With r2SCAN, we obtain for bilayer Ruddlesden-Popper Sr₃Mo₂O₇ a max. atomic moment of 0.82 Bohr magnetons, a magnetisation μ_0M of 0.00 T, a spin polarization ratio at the Fermi energy (absolute value) of 0.00 % and an energy of the lowest non-ferromagnetic order relative to the ferromagnetic state of -135 meV per magnetic atom.

In the lab, NiWO4 (P2/c) shows an ordered moment of 2.25 μB (single crystal, for Ni, single-crystal neutron diffraction). With r2SCAN+U, we obtain for NiWO4 (I41md) (remark: the magnetic order is undecided) a max. atomic moment of 1.69 Bohr magnetons, a magnetisation μ_0M of 0.36 T and an energy of the lowest non-ferromagnetic order relative to the ferromagnetic state of 0.4 meV per magnetic atom.

With r2SCAN+rVV10, we obtain for ZrCoNi₂P (Pmma, orthorhombic) (remark: the magnetic order is undecided) a max. atomic moment of 2.01 Bohr magnetons, a magnetisation μ_0M of 0.00 T, a spin polarization ratio at the Fermi energy (absolute value) of 0.00 % and an energy of the lowest non-ferromagnetic order relative to the ferromagnetic state of -1 meV per magnetic atom.

With r2SCAN+U, we obtain for MnPdF₆ (R-3, rhombohedral) a max. atomic moment of 2.55 Bohr magnetons, a magnetisation μ_0M of 0.00 T and an energy of the lowest non-ferromagnetic order relative to the ferromagnetic state of -1 meV per magnetic atom.

With r2SCAN+U+rVV10, we obtain for Fe8O9(OH)6 (C2/m) a max. atomic moment of 3.92 Bohr magnetons, a magnetisation μ_0M of 0.00 T and an energy of the lowest non-ferromagnetic order relative to the ferromagnetic state of -211.6 meV per magnetic atom.

Experimentally, LaCrO3 (Pnma) has an ordered moment of 2.8 μB (perovskite, for Cr). Calculations on orthorhombic perovskite LaCrO₃ with r2SCAN+U yield a max. atomic moment of 2.37 Bohr magnetons, a magnetisation μ_0M of 0.00 T and an energy of the lowest non-ferromagnetic order relative to the ferromagnetic state of -63 meV per magnetic atom.

Calculations on BaCr₂Te₄ (P2/c, monoclinic) with r2SCAN (remark: the magnetic order is undecided) yield a max. atomic moment of 3.21 Bohr magnetons, a magnetisation μ_0M of 0.00 T and an energy of the lowest non-ferromagnetic order relative to the ferromagnetic state of 0.0 meV per magnetic atom.

Calculations on Dy₂Mn₃Co₇ (P-3m1, trigonal) with r2SCAN (remark: 4f moments left out; the magnetic order is undecided) yield a max. atomic moment of 3.93 Bohr magnetons, a magnetisation μ_0M of 1.51 T, a spin polarization ratio at the Fermi energy (absolute value) of 26 % and an energy of the lowest non-ferromagnetic order relative to the ferromagnetic state of 4 meV per magnetic atom.

With r2SCAN, we obtain for VNiSi2 (Pnnm) a max. atomic moment of 1.32 Bohr magnetons, a magnetisation μ_0M of 0.00 T, a spin polarization ratio at the Fermi energy (absolute value) of 0.00 % and an energy of the lowest non-ferromagnetic order relative to the ferromagnetic state of -16 meV per magnetic atom.

Calculations on Fe₂AlVO₆ (R3, rhombohedral) with r2SCAN+U yield a max. atomic moment of 3.92 Bohr magnetons, a magnetisation μ_0M of 0.95 T and an energy of the lowest non-ferromagnetic order relative to the ferromagnetic state of -129 meV per magnetic atom.

Calculations on Ba2MoN2 (R-3) with r2SCAN yield a max. atomic moment of 0.02 Bohr magnetons, a magnetisation μ_0M of 0.00 T and a spin polarization ratio at the Fermi energy (absolute value) of 0.00 %.

Calculations on Co₂In₂ZrTeO₁₀ (P2₁/c, monoclinic) with r2SCAN+U+rVV10 (remark: the magnetic order is undecided) yield a max. atomic moment of 2.58 Bohr magnetons, a magnetisation μ_0M of 0.00 T and an energy of the lowest non-ferromagnetic order relative to the ferromagnetic state of -3.2 meV per magnetic atom.